Formula & Space group & Case & Functional & Remark & Highest zone-center phonon frequency [cm-1] & expt. \\
\hline
perovskite potassium zinc fluoride & Pm-3m, #221 & - & PBEsol & without LO-TO splitting & 423 & highest zone-centre phonon 440 cm⁻¹ (cubic perovskite, highest of three infrared-active f1u modes, infrared absorption) \\
Al5 Nb1 Ti2 & P4/mmm, #123 & - & r²SCAN & without LO-TO splitting & 343 & - \\
L12 Ni3Ge & Pm-3m & at 8 GPa & PBE & without LO-TO splitting & 311 & - \\
Ag1 Cu1 Sn2 & P-3m1, #164 & - & r²SCAN & without LO-TO splitting & 189 & - \\
hcp zirconium & - & - & PBE & without LO-TO splitting & 153 & - \\
CaBa3 & Pm-3m & - & PBEsol & without LO-TO splitting & 111 & - \\
Al2GaP2As & I-4m2 & - & PET-OMAD-S (machine-learned potential) & without LO-TO splitting & 431 & - \\
NaCl-type yttrium monosulfide & - & - & PBE & without LO-TO splitting & 282 & - \\
Al2 As1 Sb1 & P-4m2, #115 & - & PBEsol+SOC & without LO-TO splitting & 355 & - \\
anatase titanium dioxide & - & - & PBEsol & without LO-TO splitting & 622 & highest zone-centre phonon 639 cm⁻¹ (anatase, powder, Raman) \\
Ge1 N1 Na1 O1 & R3m, #160 & - & PBEsol & without LO-TO splitting & 1011 & - \\
2H-AgGaO2 & P63/mmc & - & PBEsol & without LO-TO splitting & 686 & AgGaO2 (3-layer polytype, R-3m): highest zone-centre phonon 674 cm⁻¹ (powder, Raman) \\